| Crystal | Space group | System | Theory | Remark | Bulk modulus [GPa] | measured |
|---|---|---|---|---|---|---|
| GeSb2O6 | R3 | - | DFT (PBEsol) | - | 70 | - |
| LiNa2CuSe2 | P-6m2 | - | PET-OMAD-S (machine-learned potential) | - | 34 | - |
| AlB2-type MgB2 | - | - | PET-OMAD-S (machine-learned potential) | - | 153 | bulk modulus = 151 GPa (X-ray powder diffraction in diamond anvil cell) |
| zincblende CuCl | F-43m | - | revTPSS | - | 56 | bulk modulus = 38.1 GPa (powder, high-pressure neutron diffraction) |
| CrNbHfN3 | P3m1 | - | PET-OMat-S (machine-learned potential) | not the ground state | 229 | - |
| Zn4ZrSb2As2 | P4/mmm | - | MACE-MPA-0 (machine-learned potential) | - | 60 | - |
| CoAg2Cu5 | P3m1 | - | PET-OMat-S (machine-learned potential) | - | 127 | - |
| Ge2Sn3O10 | Cmmm | - | MACE-MPA-0 (machine-learned potential) | - | 186 | - |
| In3P2As | P3m1 | - | PET-OMAD-S (machine-learned potential) | - | 61 | - |
| CsCl-type ScAg | - | - | SevenNet-0 (machine-learned potential) | - | 76 | - |
| TiMo3 | Fm-3m | - | PET-OMat-S (machine-learned potential) | - | 214 | - |
| Ga3As2Sb | I-4m2 | fixed Al3As2Sb cell | DFT (PBEsol) | - | 62 | - |
| TlBiTe2 | R-3m | - | PET-OMat-S (machine-learned potential) | - | 27 | - |
| In3Ga3N4Sb2 | Cm | - | PET-MAD-S 1.6+D3(BJ) (machine-learned potential) | - | 90 | - |
| IrS2 | P63/mmc | - | PBE+D3(BJ) | - | 67 | - |
| CSi7 | P-43m | - | DFT (PBE) | - | 104 | - |
| In7N2P3As2 | Cm | - | GFN1-xTB (tight binding) | - | 56 | - |
| TiWNi2 | P4/mmm | - | PET-OMat-S (machine-learned potential) | - | 191 | - |
| Fe3Ag3Se4 | Cm | - | PET-OMat-S (machine-learned potential) | - | 49 | - |
| TaAs | I41md | - | PET-OMAD-S (machine-learned potential) | - | 179 | - |
| Zn5S4Se | R3m | - | PET-OMat-S (machine-learned potential) | - | 67 | - |
| WMoZn12 | R-3m | - | MACE-MPA-0 (machine-learned potential) | - | 130 | - |
| rocksalt YSb | - | - | MACE-MPA-0 (machine-learned potential) | - | 58 | bulk modulus = 66 GPa (NaCl type) |
| Zr2CN | P4/mmm | - | r2SCAN meta-GGA | - | 249 | - |